Calculated properties

## rhombohedral GeSb2Se4 (space group R-3m), under 1 GPa
rVV10 results
calculated band gap: 0.00 eV

## BaSrSe2O6 (space group R-3)
rev-vdW-DF2 results
calculated band gap: 4.36 eV

## tetragonal strontium cobalt gallium germanide Sr2Co2GaGe (space group P4mm)
PBEsol+DMFT results
calculated band gap: 0.00 eV

## tetragonal beryllium indium aluminum selenide BeInAlSe4 (space group I-4)
DFT-HSE06 results
calculated band gap: 2.55 eV

## C40 VSi2 (space group P6222), +2.4% axial strain in the [11-20] direction
DFT-HSE06 results
calculated band gap: 0.00 eV
lab value: unstrained VSi2 (P6222): band gap = 0 eV (a metal, no gap)

## monoclinic SiCO2Cl (space group C2/m)
TPSSh results
calculated band gap: 2.29 eV

## tetragonal CaNbNO2 (space group P4mm)
DFT-HSE06 results
calculated band gap: 3.28 eV
lab value: CaNbNO2 (alloy, Pnma): band gap = 2.1 eV (optical absorption edge)

## trigonal cadmium mercury zinc sulfide Cd3Hg2Zn3S8 (space group P3m1), -2% equibiaxial strain in (0001)
optB88-vdW results
calculated band gap: 0.49 eV

## Fe2Co (space group I4/mmm)
DFT-HSE06 results
calculated band gap: 0.00 eV

## trigonal palladium indium antimonide PdInSb (space group P3m1)
DFT-HSE06 results
calculated band gap: 0.00 eV

## cubic hafnium vanadium nitride Hf3VN (space group Pm-3m), constrained to the Hf3TiN lattice
DFT-HSE06 results
calculated band gap: 0.00 eV

## hexagonal tantalum phosphide Ta2P3 (space group P-6m2)
HISS+SOC results
calculated band gap: 0.00 eV

## hexagonal magnesium zinc iodide MgZnI2 (space group P63/mmc)
DFT (LDA) results
calculated band gap: 2.11 eV

## tetragonal intermetallic Nb2PtPd (space group I4/mmm), constrained to the Nb2PtNi lattice
N12 results
calculated band gap: 0.00 eV

## rhombohedral MgZn4SeTe4 (space group R3m)
DFT-r2SCAN results
calculated band gap: 1.28 eV

## cubic ruthenium nickel platinum phosphide Ru4NiPt3P4 (space group P-43m)
HSEsol results
calculated band gap: 0.00 eV

## tetragonal lanthanum nickel nitride LaNiN2 (space group P4/mmm)
DFT-HSE06 results
calculated band gap: 0.00 eV

## monoclinic Na2Al2SSe3 (space group C2), constrained to the Ag2Al2SSe3 lattice
DFT-HSE06 results
calculated band gap: 4.27 eV

## monoclinic MgZn3S2Te2 (space group C2), under uniaxial strain of +1.6% in the [100] direction, other dimensions fixed
AM05 results
calculated band gap: 1.55 eV

## orthorhombic Al6P3As2Sb (space group Pmm2)
HSEsol results
calculated band gap: 1.30 eV

## tetragonal cesium lithium manganese telluride CsLiMnTe2 (space group I-4m2), +0.8% equibiaxial strain in (001)
PBEsol+U results
remark: not the ground state
calculated band gap: 1.62 eV

## triclinic As3PO4F4 (space group P1)
HSE06+D3(BJ) results
calculated band gap: 5.19 eV

## post-perovskite MgGeO3 (space group Cmcm), +1% equibiaxial strain in (100)
HSE12 results
calculated band gap: 5.13 eV
lab value: unstrained MgGeO3 (Pbca): optical gap = 5.68 eV (polycrystal, 295 K, diffuse reflectance)

## trigonal magnesium zinc oxide MgZn2O3 (space group P3m1)
DFT-HSE06 results
calculated band gap: 2.84 eV
lab value: MgZn2O3 (alloy, P63mc): band gap = 3.99 eV (film, optical transmission)

## monoclinic Sn4SeTe7 (space group Cm)
rVV10 results
remark: doubtful: it relaxed to a cell whose proportions differ from the given one's by over 8%
calculated band gap: 0.00 eV

## tetragonal yttrium silver silicide YAg2Si2 (space group I4/mmm)
DFT-r2SCAN results
calculated band gap: 0.00 eV

## rhombohedral calcium cadmium bromide CaCdBr2 (space group R-3m)
DFT-HSE06 results
calculated band gap: 2.14 eV

## B7N5P2 (space group I-4m2), at 20 GPa
CAM-B3LYP results
remark: doubtful: the k-mesh, or the interpolation on it, may be too coarse
calculated band gap: 6.75 eV

## rhombohedral Ga4AlAsP4 (space group R3m)
HSEsol results
calculated band gap: 1.91 eV

## rhombohedral Ga4AlAs3Sb2 (space group R3m)
DFT-HSE06 results
calculated band gap: 0.39 eV

## LiAlI4 (space group I-4), -1% biaxial strain in the (100) plane
r2SCAN+D3(BJ)-ATM results
calculated band gap: 4.05 eV

## monoclinic Ti3Se2S4 (space group C2/m), under 1 GPa
BEEF-vdW results
calculated band gap: 0.00 eV